With PET-OMat-S (machine-learned potential), we obtain for monoclinic HfO₂ [P2₁/c] (biaxial ε∥ = +2%, (001) plane) a volume per atom of 11.9 Å3/atom. Experiment gives unstrained HfO2 (P21/c) a volume of 11.53 Å³/atom (diffraction). With DFT-PBE, we obtain for Hf₂Zr₂C₃N [R3̄m] (biaxial ε∥ = -1.2%, (0001) plane) a volume per atom of 12.5 Å3/atom. With LAK, we obtain for cubic double perovskite Sr₂CrMoO₆ (remark: doubtful) a magnetization M of 0.20 μ_B/atom. Calculations on BiSbSeTe₂ [Pm] (shear strain of +4.5% between the [010] and [100] directions) with PBE+D3(BJ) yield an avg. NN distance rNN of 2.951 Å, a min. Te–1NN distance of 2.958 Å and a maximum first-shell Te–neighbour separation r_max of 3.158 Å. Calculations on Hf₃Zr₂S₃Se₇ [P3m1] with r²SCAN+D3(BJ) yield a theoretical lowest direct bandgap of 1.324 eV. With DFT-r2SCAN, we obtain for ZrSiO₄ [P321] (remark: doubtful: it includes the strain energy of another functional's geometry) an enthalpy of formation of -3.18 eV per atom. As measured, ZrSiO4 (tetragonal, I41/amd) has a formation enthalpy of -486.4 kcal/mol (298 K). With GFN1-xTB (tight binding), we obtain for zinc-blende GeC (biaxial ε∥ = +2%, (001) plane) a volume per atom of 12.7 Å3/atom. With DFT (LDA), we obtain for CoTi₂Al [R3m] a magnetization M of 0.01 μ_B/atom. With DFT-PBE, we obtain for Lu₂ZnS₄ [Fd3̄m] (remark: without LO-TO splitting) a maximum zone-center phonon frequency (no LO-TO splitting) of 338 cm^-1. Calculations on stishovite (SiO2) [P42/mnm] with PBE0@PBE yield a theoretical E_gap of 7.90 eV. In the lab, SiO2 (P42/mnm) shows an optical gap of 8.75 eV (single crystal, 290 K, optical absorption threshold). With PW91, we obtain for RhPtAl₂ [C2/m] a volume per atom of 14.9 Å3/atom. Calculations on NbSi₃CGe₃ [R3m] with DFT-PBE yield a volume per atom of 18.7 Å3/atom.